Calculations on the point defect Pt_Cu in Cu2 O1 (Pn3̄m, #224) (1 out of 16) with vdW-DF-cx (remark: doubtful: it includes the strain energy of another functional's geometry) yield a ΔE_sub of 1.0 eV.
Calculations on the point defect Ge_Ti in alpha-Ti₂O₃ (1 out of 16) with PBEsol yield a DOS near EF (about ±0.4 eV) of 0.502 states/eV per atom.
Calculations on a (101̄1)-oriented As2 Co1 O6 surface (P3̄1m, #162) (9.1 Å slab) with HSE06 (remark: not the ground state) yield an E_surf of 0.9 J/m².
With HSE06, we obtain for As4 Co1 Fe1 Rh2 (Cc, #9) a calculated E_gap of 0.0 eV.
Calculations on a two-dimensional structure of Nd1 Te3 (Cmcm, #63) (layer number N = 1) with LDA+U+SOC yield a magnetic moment per atom of 0.7 Bohr magnetons per atom.
With HISS, we obtain for a (1 0 1)-oriented scheelite-type LuVO₄ surface (13.5 Å slab) (remark: doubtful: it includes the strain energy of another functional's geometry) an E_surf of 1.0 J/m².
With HSE06, we obtain for a (010)-oriented film of Cu1 Ge2 Sr2 (approximately 9 Å thick, indexed in the ordered unit cell, with Ba on the outermost Sr sites) a calculated E_gap of 0.0 eV.
With r2SCAN, we obtain for Sr substituting for V in VPt3 (Pm-3m) (1 in 8) a ΔE_sub of 1.1 eV.
Calculations on the neutral point defect Siᵢ in Sb1 Si1 Te2 Y4 (P2/m, #10) (cell size N_atoms = 32) with r2SCAN+rVV10+SOC yield a DOS near EF (about ±0.4 eV) of 0.318 states/eV per atom.
With MACE-MPA-0 (machine-learned potential), we obtain for the point defect O_Cl in Cl6 K2 S1 (Fm3̄m, #225) (1 out of 24) a ΔE_sub of -1.4 eV.
Calculations on a (112̄0)-oriented Ge1 I1 O6 Rb1 surface (P312, #149) (5.1 Å slab) with HSE06 yield a mean NN distance of 1.868 Å, a separation of the film's two opposite outermost atomic planes of 4.683 Å and a shortest interatomic contact of 1.647 Å.
With r2SCAN, we obtain for the neutral point defect Au_Zr (13-fold site) in Au1 Sn2 Zr6 (P31m, #157) (cell size N_atoms = 27) a DOS near EF (about ±0.4 eV) of 0.876 states/eV per atom.
With r2SCAN, we obtain for Cu2 Nb1 Zr3 (P4/mmm, #123) an a of 3.272 Å and a c lattice constant of 10.31 Å.
Calculations on As1 Mo1 P1 (Cmc2₁, #36) with MACE-MPA-0 (machine-learned potential) yield an average volume per atom of 16 Å^3/atom.
With SevenNet-0 (machine-learned potential), we obtain for the point defect P_O in cubic double perovskite Sr₂GaTaO₆ (1 out of 18) (remark: doubtful: the cell's symmetry or starting geometry may have kept it from a lower structure) a ΔE_sub of 6.5 eV.
Calculations on O3 Sb2 (P2₁/c, #14) with r2SCAN yield a harmonic average of the effective mass of holes over crystal directions of 1.092 m₀.
With BEEF-vdW, we obtain for Cd1 S5 Sn5 Te1 (Cm, #8) an effective mass of electrons of 0.24 m₀.
Calculations on a neutral Nb-on-Au antisite in Nb4AuZnC2 (P-6m2) (32-atom cell) with BLYP yield a DOS near EF (about ±0.4 eV) of 0.598 states/eV per atom.
Calculations on a (100)-oriented film of Ca1 Mn2 N1 P1 (approximately 7 Å thick, indexed in the ordered unit cell, with Zn on the outermost Mn sites) with PBEsol yield a work function Φ of 4.0 eV.
Calculations on Co26 Pb1 (Fm3̄m, #225) with r2SCAN yield a DOS near EF (about ±0.4 eV) of 0.760 states/eV per atom, a near-EF spin polarization of -67.77 % and a max. atomic spin moment ms of 1.953 μ_B.
With TASK, we obtain for the neutral point defect V_H (site 3 of 3) in Ba1 H4 O3 (Pmc2₁, #26) (cell size N_atoms = 32) a calculated E_gap (HOMO-LUMO) of 1.817 eV.
With LDA, we obtain for a (0 1 0)-oriented Ag2 Cu3 In1 surface (Cm, #8) (9.1 Å slab) a work function Φ of 4.5 eV.
Calculations on the neutral point defect V_O (site 3 of 8) in Mo3 Na2 O16 Te3 (C2, #5) (cell size N_atoms = 24) with HSE06 yield a calculated largest eigenvalue gap in the neighborhood of the Fermi level of 2.336 eV, a calculated E_gap (HOMO-LUMO) of 2.336 eV and a total magnetization of the cell of 2 μ_B. In the lab, undoped Mo3 Na2 O16 Te3 (C2) shows a band gap of 2.95 eV.
With HSE06, we obtain for the point defect Ru_Nb in Nb3 S4 (P6₃/m, #176) (1 out of 12) a ΔE_sub of 2.0 eV.